Computed values

- monoclinic Ni₃Sb₂Sn₂ (C2/m), +1.5% uniaxial strain parallel to [001]: DFT-LDA density of states N(E) averaged over approximately EF ± 0.2 eV 0.404 states/eV per atom, E_strain 1.397 meV atom⁻¹, uniaxial normal stress (compression negative) 1.667 GPa
- cubic As₄Si₃ (P4̄3m), in the Ge₃As₄ lattice: GW (G0W0 from PBE) theoretical minimum direct energy gap 0.968 eV
- α-Br₃CsPb, +3% uniaxial strain parallel to [110]: DFT (PBEsol) directional harmonic mean hole mass ⟨1/mh*⟩⁻¹ 0.138 m_e, E_strain 1.548 meV atom⁻¹, uniaxial normal stress (compression negative) 0.437 GPa; vs lab value: unstrained Br3CsPb (Pnma): hole mass = 0.24 m_e (single crystal, angle-resolved photoelectron spectroscopy)
- tetragonal O₄TcTl (I4₁/a): DFT (PBEsol) (remark: without LO-TO splitting) highest optical phonon frequency at Γ 903 cm-1
- hexagonal AlOs₃SiY (P6₃/mmc): MACE-MPA-0 (machine-learned potential) polycrystalline shear modulus in the Voigt-Reuss-Hill approximation 66.42 GPa, polycrystalline Young's modulus (Hill) 179.2 GPa, elastic modulus C11 270.8 GPa, elastic modulus C12 160.1 GPa, elastic modulus C13 154.8 GPa, elastic modulus C33 301.1 GPa
- PbAl2SnO6 (R32): DFT (PBEsol) a-axis length 5.295 Å, lattice parameter c 13.14 Å, ρ 7.433 g/cm^3, average nearest-neighbor distance 1.976 Å
- trigonal Al₂GaInN₄ (P3m1): DFT (PBE) effective mass of electrons 0.19 m_e
- hexagonal BN (P6̄m2), under biaxial strain of -3% in the (0001) plane: GLLB-SC effective mass of electrons 0.76 m_e